Computed values

ordered ZnS0.75Te0.25 in Cm, -3% biaxial strain in the (001) plane | PBE | mean atomic volume 21.7 A^3/atom
gallium in R-3m | PET-MAD-S 1.6 (machine-learned potential) | mean atomic volume 21.5 A^3/atom [observed: Ga (Cmcm): volume 18.68 Å³/atom (257 K, diffraction)]
Al1 As2 Ga2 P1 in Pm, -2% biaxial strain in the (001) plane | SevenNet-0 (machine-learned potential) | mean atomic volume 22.1 A^3/atom
Cl1 I1 Se1 Sn1 in Cm | PBE+D3(BJ) | mean atomic volume 32.3 A^3/atom
InTe in Fm-3m, at 1 GPa | PBEsol | mean atomic volume 28.7 A^3/atom [observed: InTe (Fm-3m) at ambient pressure: volume 29.22 Å³/atom (diffraction)]
Hf2TiSe4Te2 in P3m1 | rev-vdW-DF2 | mean atomic volume 26.1 A^3/atom
ordered Sc0.75In0.25N in R-3m, +3.6% uniaxial strain along [1-100] | PET-OMat-S (machine-learned potential) | mean atomic volume 12.2 A^3/atom
ordered W0.5Mo0.5N in Imm2, +1% uniaxial strain along [100] | SevenNet-l3i5 (machine-learned potential) | mean atomic volume 10.3 A^3/atom
Pb3 Se2 Sn1 Te2 in C2/m | r2SCAN | mean atomic volume 31.5 A^3/atom
GeSi5N8 in Pm, +1% biaxial strain in the (001) plane | PET-OMat-S (machine-learned potential) | mean atomic volume 11.1 A^3/atom
aluminum nitride in P-6m2 | PBE | mean atomic volume 9.0 A^3/atom [observed: AlN (P63mc): volume 10.43 Å³/atom (diffraction)]
Sr2YInTe5 in Cmc21 | r2SCAN | mean atomic volume 34.8 A^3/atom